Computed values

Crystal	Symmetry	Case	Method	Remark	Average volume per atom [Å³ per atom]	measured
B2 IrAl	Pm-3m	-	DFT (LDA)	-	13.2	-
chi-Co3W	-	-3% uniaxial strain along [0001]	DFT-HSE06	doubtful	11.3	unstrained Co3W (P63/mmc): volume 11.69 Å³/atom (diffraction)
Al2InLi3Se6	I-4	-	DFT-HSE06	-	24.2	-
BiAu2In	Pm	at 8 GPa	DFT-r2SCAN	-	21.2	-
IrPTe	P213	-	DFT (LDA)	-	18.1	-
K2Fr2OBr2	I4/mmm	-	DFT-r2SCAN	-	37.0	-
Pd2Si3	P63/mmc	-	rev-vdW-DF2	-	16.2	-
Ni2Fe3	C2/m	-	EAM (force field)	-	11.6	-